Calculated properties

compound	symmetry	system	theory	remark	result	experiment
MoAlB MAB phase	Cmcm	(001) surface, 6.2 Å film	PBEsol	-	work function 4.49 eV	-
monoclinic In2GaSe2S	Cm	freestanding sheet, 2 ML	PBE+D3(BJ)	-	electron affinity 4.66 eV	-
orthorhombic tin selenide	Pnma	freestanding sheet, 3 ML	HSE06@PBE	-	calculated band gap 1.22 eV	SnSe (alpha phase monolayer, staggered black-phosphorus type, Pnma): band gap 2.12 eV (monolayer, film, 4.2 K, scanning tunneling spectroscopy)
hafnium oxide	-	(101) surface slab, thickness ≈ 9 Å	TPSS	-	ionization energy 6.73 eV	-
monoclinic NbW2Mo2	Cm	-	SevenNet-l3i5 (machine-learned potential)	-	volume 16.4 Å³ per atom	-
rhombohedral GaBAsSb (11-20) surface	R3m	thickness t = 5.8 Å	PET-MAD-S 1.6 (machine-learned potential)	-	surface energy 0.84 J/m²	-
trigonal MgZnO2	P3m1	Fe atom occupying a Zn lattice site (Fe_Zn), 1 out of 9	PBEsol	doubtful: the moment doesn't fit the electron count, so bands are partly filled on this k-mesh	calculated widest gap near the Fermi level 1.006 eV; calculated gap between filled and empty levels 0.000 eV	Mg0.5Zn0.5O (alloy): band gap 4.5 eV (film, metastable solid solution)
ilmenite-type nickel titanate	-	-	vdW-DF-cx+U	not the ground state	largest spin moment on one atom 1.737 μB	ordered moment 2.2 μB (trigonal, for Ni, 4.2 K)
trigonal InPN2	P3m1	freestanding sheet, 2 ML	PBE+D3(BJ)	-	mean distance to the nearest neighbour 1.811 Å; height between the outermost atoms 11.01 Å; mean spacing of the layers 7.237 Å	-
monoclinic GaAlB4As6	Cm	-	PBE	-	volume 16.9 Å³ per atom	-
trigonal SnSi4C5	P3m1	neutral Si vacancy (V_Si) (site 2 of 4), pure-element reservoirs, 30-atom supercell	PBE	doubtful: it includes the strain energy of another functional's geometry	formation energy 7.09 eV	-
monoclinic Fe4NiPd3B8	Cm	-	r2SCAN	-	energy of mixing from FeNiB2 and FePdB2 in the Pmn21 structure 21.25 meV/atom	-
monoclinic YScTa2O8	P2	neutral Y-on-Ta antisite (Y_Ta) (site 2 of 2), 24 atoms/cell	PBEsol	-	mean outward shift of the defect site's first shell of neighbours 0.196 Å; largest shift of a host atom 0.321 Å	-
Zn3P2S8	P-4n2	Al substituting for Zn (site 2 of 2), 1 in 6	RPBE+D3	doubtful: it includes the strain energy of another functional's geometry	substitution energy 0.75 eV	-
cubic Al4SbAs3	P-43m	P atom occupying a Sb lattice site (P_Sb), 1 out of 4	r2SCAN	-	lattice constant a 5.758 Å; mean distance from the doped site to its 4 nearest neighbours 2.386 Å; change in volume per atom -2.394 %	-
In3GaSb4	Cm	S substituting for Sb (site 2 of 4), 25% S	PBE	-	lattice constant a 14.81 Å; lattice constant b 4.678 Å; lattice constant c 7.843 Å; mean distance from the doped site to its 4 nearest neighbours 2.653 Å; change in volume per atom -4.228 %	-
trigonal GaAl5As6	P3m1	neutral H interstitial defect (H_i), pure-element reservoirs, 36-atom supercell	MACE-MPA-0 (machine-learned potential)	-	formation energy 1.32 eV	-
VS2	P-3m1	sheet, 1 layer	PBE	-	work function 5.46 eV	-
triclinic HfZr7O16	P1	-	SevenNet-l3i5 (machine-learned potential)	-	energy of mixing from HfO2 and ZrO2 in the Pbca structure 0.842 meV/atom	-
rhombohedral InGaS3 (11-20) surface	R3c	thickness t = 12.7 Å	HSE06@PBE	-	calculated band gap 2.44 eV	bulk InGaS3 (P61): band gap 2.73 eV (imaging spectroscopic ellipsometry)
cubic lithium (110) surface	Im-3m	thickness t = 14.6 Å	BLYP	-	work function 2.75 eV	Li (Im-3m): work function 2.93 eV
Al5PAs4	I-4	(100) surface, 8.9 Å film	PBEsol	-	calculated band gap 0.20 eV	-
TaVO5	Pmn21	(100) surface, 5.6 Å film	HSEsol	-	calculated smallest direct gap 3.185 eV	-
trigonal GeSi5 (11-20) surface	P3m1	3.9 Å thick hydrogen-passivated film	HSE06@PBE	-	calculated smallest direct gap 2.840 eV	-